DFT results

At the DFT-PBEsol level, SmFe2C2 (space group I4/mmm) shows a calculated energy gap of 0.0 eV.

According to rSCAN, K3NiO2 (space group P42/mnm) has a magnetic moment of 0.2 μB per atom.

At the GW (G0W0@HSE06) level, Mg3Ga2O6 (space group R3m) shows a calculated energy gap of 5.1 eV.

According to DFT-PBEsol, BiTlF6 (space group Fm-3m) (-1.2% [001] uniaxial strain) has an effective mass of electrons of 0.40 m_0.

According to DFT-HSE06, Ge2SeTe (space group Cm) has a calculated energy gap of 0.8 eV.

At the rev-vdW-DF2 level, titanium disulfide (TiS2) (space group P63/mmc) shows a ΔEf of -1.3 eV per atom. In experiments on TiS2 (P-3m1), the formation enthalpy is -1.406 eV/atom (powder, thermochemical tables of Kubaschewski et al.).

At the WC level, LaCuCoP2 (space group I-4m2) shows a V/N of 15 A^3/atom.

At the DFT-r2SCAN level, TiS (space group P-6m2) (+1.6% biaxial strain in the (11-20) plane) shows a DOS within ~0.2 eV of EF of 0.157 states/eV per atom, an average electron speed at the Fermi level of 2.353 10⁵ m/s, an E_strained − E_unstrained of 7.058 meV/atom and a mean in-plane stress (negative in compression) of 4.996 GPa.